Calculated properties

Calculations on CdHgZn4S4Se2 (Cm) with r²SCAN yield a mean electron effective mass of 0.14 electron masses.
Calculations on orthorhombic V3Cu (Cmmm, no. 65) (at 10 gigapascals) with r²SCAN yield a lattice constant a of 3.035 Å, a lattice constant b of 3.833 Å, a lattice constant c of 8.356 Å, a density of 7.392 g/cm³, a mean distance to the nearest neighbour of 2.445 Å and a shortest distance from V to its first shell of neighbours of 2.445 Å.
With PET-OMat-S (machine-learned potential), we obtain for rhombohedral Hf2CdC (R-3m, no. 166) an elastic constant C44 of 50.17 GPa, a Poisson's ratio (Hill average) of 0.250, a longitudinal speed of sound in a polycrystal of 4.322 km/s, a transverse speed of sound in a polycrystal of 2.496 km/s and an elastic Debye temperature of 316.8 K.
With PET-OMat-S (machine-learned potential), we obtain for trigonal Ba3FeBi2O9 (P-3m1, no. 164) an elastic constant C44 of 66.47 GPa, a Poisson's ratio (Hill average) of 0.260, a longitudinal speed of sound in a polycrystal of 5.233 km/s, a transverse speed of sound in a polycrystal of 2.979 km/s and an elastic Debye temperature of 395.0 K.
With PET-OMAD-S (machine-learned potential), we obtain for monoclinic Li2HF (C2/m, no. 12) a transverse speed of sound in a polycrystal of 5.438 km/s and an elastic Debye temperature of 886.1 K.
Calculations on monoclinic Cs2KLa3Te6 (C2/m, no. 12) with PET-MAD-S 1.6 (machine-learned potential) yield a bulk modulus of 24 GPa.
Calculations on rhombohedral ordered Mg0.5Zn0.5S0.75Te0.25 (R3m, no. 160) (biaxial ε∥ = +0.75%, (0001) plane) with SevenNet-l3i5 (machine-learned potential) (remark: without LO-TO splitting) yield a highest zone-center phonon frequency of 351 cm⁻¹.
With mTASK, we obtain for tetragonal Li2Te (P4/nmm, no. 129) a theoretical band gap of 3.99 eV.
Calculations on monoclinic Cs3In2I5 (C2/m, no. 12) with evGW0@r2SCAN yield a theoretical band gap of 3.78 eV.
Calculations on tetragonal LaSr2Ca3 (P4/mmm, no. 123) with GGA-PBEsol (remark: doubtful) yield a resistivity from phonons at 300 K (in the basal plane) of 136.2 μΩ cm, a resistivity from phonons at 300 K (along c) of 232.1 μΩ cm, an electron-phonon coupling constant λ of 0.483 and an electrons' mean free path at 300 K of 3.034 nm.
Calculations on tetragonal TaTiSi2P2 (P4mm, no. 99) with vdW-DF-cx yield a density of states within about 0.2 eV of the Fermi level of 0.240 states/eV per atom.
With r2SCAN+D3(BJ), we obtain for 4H-GaSe (+2% strain applied along the [1-100] axis) a volume of 24.8 Å³ per atom. As measured, unstrained GaSe (P63mc) has a volume of 24.41 Å³/atom (diffraction).
With HSE, we obtain for orthorhombic CoCuAu8 (Cmmm, no. 65) (remark: not the ground state) a spin polarisation near the Fermi level of -10.97 % and a largest spin moment on one atom of 2.584 μB.
With r2SCAN+rVV10, we obtain for tetragonal PdAuIn2 (P4/mmm, no. 123) a density of states within about 0.2 eV of the Fermi level of 0.257 states/eV per atom and a mean Fermi velocity of 10.93 10⁵ m/s.
Calculations on orthorhombic InS (Pnnm, no. 58) (biaxial ε∥ = +0.5%, (001) plane) with PBEsol+D3 (remark: doubtful: it relaxed to a cell whose proportions differ from the given one's by over 8%) yield a volume of 22.3 Å³ per atom. Experiment gives unstrained InS (Pnnm) a volume of 23.29 Å³/atom (diffraction).
With r²SCAN, we obtain for Ag2ZnO2 (Ibam) a hole mass (harmonic mean over directions) of 0.792 m_e.